Simulation summary

compound; space group; experiment; theory; result
NaBH4; P42/nmc; a = 4.332, c = 5.869 Å (10 K, neutron powder diffraction); r2SCAN+D4; "length of lattice vector a 4.276 angstrom; c-axis length 5.790 angstrom"
Cu4O3; I4_1/amd; a = 5.837, c = 9.932 Å (paramelaconite); PBEsol; "length of lattice vector a 5.804 angstrom; c-axis length 9.775 angstrom"
orthorhombic perovskite SZO; Pnma; a = 5.821, b = 8.208, c = 5.801 Å (orthorhombic perovskite, Pnma setting, powder XRD, on the paper's own axes); LAK; "length of lattice vector a 5.887 angstrom; length of lattice vector b 8.271 angstrom; c-axis length 5.839 angstrom"
lanthanum tritelluride (LaTe3); Cmcm; a = 4.392, b = 26.245, c = 4.417 Å (powder XRD, on the paper's own axes); PBEsol; "length of lattice vector a 4.398 angstrom; length of lattice vector b 26.286 angstrom; c-axis length 4.340 angstrom"